compound	space group	system	functional	result	experiment
diarsenic tritelluride	C2/m	2D form, layer number N = 1	PBE+D3(BJ)	electron affinity (EA) 4.0 eV	-
ZnGePAs(11$\bar{2}$0) surface	R3m	8.0 Å thin film	WC	electron affinity (EA) 4.6 eV	-
Si$_3$CGe$_2$(11$\bar{2}$0) surface	P3m1	5.4 Å thin film	GGA-PBEsol	work function φ 4.9 eV	-
ordered Zr$_{0.5}$Ti$_{0.5}$O$_2$(010) surface	P2$_1$/m	3.6 Å thin film	GGA-PBEsol	calculated direct band gap 3.700 eV	bulk Zr0.5Ti0.5O2 (alloy, Pbcn): band gap = 3.65 eV (diffuse reflectance at room temperature)